DFT results

Crystal	Space group	Case	Functional	Remark	Result	expt.
PbFeO4B	#62	-	HSE06+D3	-	bulk elastic modulus 78 GPa	-
USi2 (uranium disilicide)	#141	-	optB88-vdW	-	unit-cell edge length a 3.927 Å; length of lattice vector c 14.272 Å	a = 3.98 Å (X-ray diffraction)
xenotime yttrium(III) phosphate	-	-	r²SCANh	-	unit-cell edge length a 6.892 Å; length of lattice vector c 6.012 Å	a = 6.88 Å (H0_3 type)
scheelite-type barium tungsten oxide	#88	-	DFT-HSE06	-	computed minimum direct energy gap 6.46 eV	-
LiGaO2	Pna21	-	HSE06+D3	-	computed minimum direct energy gap 5.20 eV	band gap 5.6 eV (powder, optical band gap)
monoclinic tungstia	#14	on the r2SCAN structure	an optimally tuned hybrid with spin-orbit coupling	-	computed minimum direct energy gap 3.21 eV	smallest direct gap 3.5 eV (direct optical gap, photoelectrochemical)
smithsonite (zinc(II) carbonate)	-	-	B3LYP	-	bulk elastic modulus 121 GPa	bulk modulus 124 GPa (compression equation of state)
dysprosium ferrite orthoferrite	-	-	DFT-HSE06	4f levels left out	computed minimum direct energy gap 3.64 eV	DyFeO3 (Pnma): band gap 2.1 eV (nanostructure)
Al2Fe3Si4	#63	-	r²SCAN-L	-	computed VBM–CBM gap 0.0 eV	-
NaMgF3 (sodium magnesium trifluoride)	#62	-	vdW-DF2	-	bulk elastic modulus 72 GPa	bulk modulus 81 GPa (orthorhombic perovskite, powder, XRD equation of state)
antifluorite Be2B	Fm-3m	-	B3LYP	-	atomic volume 8 Å3/atom	volume 8.49 Å³/atom (diffraction)
Cd2SrSb2	#164	-	optB86b-vdW	-	computed VBM–CBM gap 0.0 eV	-
CrS	C2/c	-	vdW-DF-cx	-	heat of formation -0.6 eV/atom	formation enthalpy -155.6 kJ/mol (monoclinic, 298 K)
TaTlS3	#62	-	SCAN	-	heat of formation -0.9 eV/atom	-
C15 Co2Nb	#227	-	AM05	-	unit-cell edge length a 6.638 Å	a = 6.758 Å (C15 Cu2Mg type)
alpha-quartz-type GaAsO4	P3121	-	B3LYP	-	computed VBM–CBM gap 5.5 eV	-